Computed values

PtMoSe$_3$Te (space group P3m1) by LDA => DOS within ~0.4 eV of E$_F$ 0.479 states/eV per atom
RbCd4As3 (space group C2/m) by PBEsol => DOS within ~0.4 eV of E$_F$ 0.082 states/eV per atom
HfTaNbC3 (space group P3m1), neutral H interstitial, 24-atom cell by LAK => DOS within ~0.4 eV of E$_F$ 0.238 states/eV per atom
A15 Nb$_3$Al by PBE => DOS within ~0.4 eV of E$_F$ 1.282 states/eV per atom
Si5CGe4 (space group I-4m2), Ga substituting for Si (site 3 of 3), 10% Ga by GFN1-xTB (tight binding) => DOS within ~0.4 eV of E$_F$ 0.194 states/eV per atom
Co$_6$PdPtSi$_8$ (space group R3) by r²SCAN => DOS within ~0.4 eV of E$_F$ 0.351 states/eV per atom
Ta$_3$Nb$_4$VC$_8$ (space group Cm) by PBE => DOS within ~0.4 eV of E$_F$ 0.731 states/eV per atom
Ir2Pd (space group I4/mmm), under -0.8% of biaxial strain in the (001) plane by RPBE (remark: doubtful: the average over energy may be far from the value at the Fermi level itself, and can even change the other way) => DOS within ~0.4 eV of E$_F$ 1.173 states/eV per atom
Co$_4$AlFe$_3$ (space group Im-3m) by PBE (remark: doubtful: the average over energy may be far from the value at the Fermi level itself, and can even change the other way) => DOS within ~0.4 eV of E$_F$ 0.541 states/eV per atom, spin polarization near the Fermi level -27.06 %
Sr₂HfRuO₆ (space group #87) by TPSS => DOS within ~0.4 eV of E$_F$ 0.257 states/eV per atom, spin polarization near the Fermi level -83.06 %, largest local magnetic moment (spin contribution) 1.389 μ_B
MnTe$_2$ (space group Pa-3) by revTPSS => DOS within ~0.4 eV of E$_F$ 0.618 states/eV per atom, spin polarization near the Fermi level -12.00 %, largest local magnetic moment (spin contribution) 3.450 μ_B [observed: ordered moment 5 μB (cubic, for Mn, 4.2 K)]
ScNbSi$_4$ (space group I4/mmm), neutral Nb vacancy defect (Vac$_\text{Nb}$), 24-atom cell by PBEsol => DOS within ~0.4 eV of E$_F$ 0.481 states/eV per atom
MoVTe$_4$ (space group P-6m2) by rev-vdW-DF2 => DOS within ~0.4 eV of E$_F$ 0.364 states/eV per atom, spin polarization near the Fermi level -17.75 %, largest local magnetic moment (spin contribution) 0.862 μ_B
ZrAs (space group Fm-3m), neutral As vacancy, 32-atom cell by LDA => DOS within ~0.4 eV of E$_F$ 0.507 states/eV per atom
RuCoNi$_2$Si$_8$ (space group P4/mmm), Au incorporated on the Ni sublattice (Au$_\text{Ni}$), 1 in 4 by PBE => DOS within ~0.4 eV of E$_F$ 0.265 states/eV per atom
NaIn$_2$ (space group P6/mmm), neutral B interstitial defect (B$_\text{i}$), 36-atom cell by WC => DOS within ~0.4 eV of E$_F$ 0.400 states/eV per atom
Li$_2$PdPt$_2$SN$_8$ (space group C2/m) by PBE => DOS within ~0.4 eV of E$_F$ 0.572 states/eV per atom, mixing enthalpy with respect to R-3m Li$_2$Pd$_3$SN$_8$ and R-3m Li$_2$Pt$_3$SN$_8$ -6.283 meV atom⁻¹
ScTaB$_4$ (space group Pmmm), neutral C interstitial defect (C$_\text{i}$), 24-atom cell by LDA => DOS within ~0.4 eV of E$_F$ 0.176 states/eV per atom
Nb$_2$TiMoS$_8$ (space group Pm) by TPSS => DOS within ~0.4 eV of E$_F$ 0.566 states/eV per atom
Ti$_3$Nb$_2$CN$_4$ (space group Cm), neutral N vacancy defect (Vac$_\text{N}$) (site 4 of 4), 30-atom cell by PBEsol => DOS within ~0.4 eV of E$_F$ 0.402 states/eV per atom
Zr$_3$CN (space group R-3), neutral C-on-N antisite defect (C$_\text{N}$), 30-atom cell by r²SCAN => DOS within ~0.4 eV of E$_F$ 0.587 states/eV per atom
HfTi$_3$Si$_3$Ge (space group Pm), Mo incorporated on the Ti sublattice (Mo$_\text{Ti}$) (site 3 of 3), 1 in 12 by PBE => DOS within ~0.4 eV of E$_F$ 0.439 states/eV per atom
InSbSe$_3$, neutral Se vacancy defect (Vac$_\text{Se}$) (next to 4 In and 2 Sb) in a sheet, 20-atom cell by PBEsol (remark: doubtful) => DOS within ~0.4 eV of E$_F$ 0.178 states/eV per atom
WVS2Se2 (space group P3m1), As substituting for S (next to 3 W), 25% As by vdW-DF-C09 => DOS within ~0.4 eV of E$_F$ 0.531 states/eV per atom, spin polarization near the Fermi level -9.37 %, total spin moment per cell 1.104 μ_B, largest local magnetic moment (spin contribution) 0.647 μ_B
LiAl (space group R-3m), under +2% of biaxial strain in the (111) plane by PBEsol => DOS within ~0.4 eV of E$_F$ 0.170 states/eV per atom
RbAu$_5$ (space group P6/mmm) by SCAN (remark: doubtful) => DOS within ~0.4 eV of E$_F$ 0.219 states/eV per atom
Ca$_2$CuO$_2$Br$_2$, Te incorporated on the Br sublattice (Te$_\text{Br}$) in a sheet, 1 in 8 by optB88-vdW (remark: doubtful) => DOS within ~0.4 eV of E$_F$ 0.234 states/eV per atom
rock-salt HfC (space group Fm-3m), neutral H interstitial, 32-atom cell by PBEsol => DOS within ~0.4 eV of E$_F$ 0.146 states/eV per atom
RuPdSi4 (space group R-3m), neutral Pd vacancy, 24-atom cell by PBE => DOS within ~0.4 eV of E$_F$ 0.389 states/eV per atom
TaNbN$_2$ (space group Pmm2) by PBE => DOS within ~0.4 eV of E$_F$ 0.089 states/eV per atom
Fe$_3$Co (space group R-3m), Ni incorporated on the Co sublattice (Ni$_\text{Co}$), 20% Ni by r²SCAN => DOS within ~0.4 eV of E$_F$ 0.467 states/eV per atom, spin polarization near the Fermi level -40.61 %, total spin moment per cell 47.35 μ_B, largest local magnetic moment (spin contribution) 2.681 μ_B
CaMnSi (space group P4/nmm) by r2SCAN+rVV10 => DOS within ~0.4 eV of E$_F$ 0.660 states/eV per atom, spin polarization near the Fermi level -27.58 %, largest local magnetic moment (spin contribution) 2.620 μ_B [observed: ordered moment 3.3 μB (for Mn, roughly, by neutron diffraction)]